Simulation summary

| formula | symmetry | system | method | remark | result | observed |
|---|---|---|---|---|---|---|
| Pb₄As | I4/mmm, no. 139 | - | PET-MAD-S 1.6 (machine-learned potential) | - | formation enthalpy 0.06 eV/atom | - |
| InGaSe₃ | R32, no. 155 | - | PBE | doubtful | D(E) averaged from about 0.2 eV below to about 0.2 eV above E_F 0.025 states/eV per atom | - |
| zinc-blende gallium(III) antimonide | F-43m, no. 216 | (001) biaxial strain, ε = +2% | PBE | without LO-TO splitting | highest optical phonon frequency at Γ 205 cm-1 | GaSb (F-43m): highest zone-centre phonon = 226 cm⁻¹ (by Raman scattering, on a bulk sample) |
| TiPdZn₂ | P4/mmm, no. 123 | (100) biaxial strain, ε = +1.6% | PBEsol | - | cell length c 6.521 Å; mass density 8.171 g cm⁻³; average distance from each atom to its closest neighbor 2.633 Å; minimum distance from Pd to its nearest neighbors 2.600 Å; distance from palladium to the furthest atom in its first coordination sphere 2.600 Å; out-of-plane strain normal to (100) -2.520 % | - |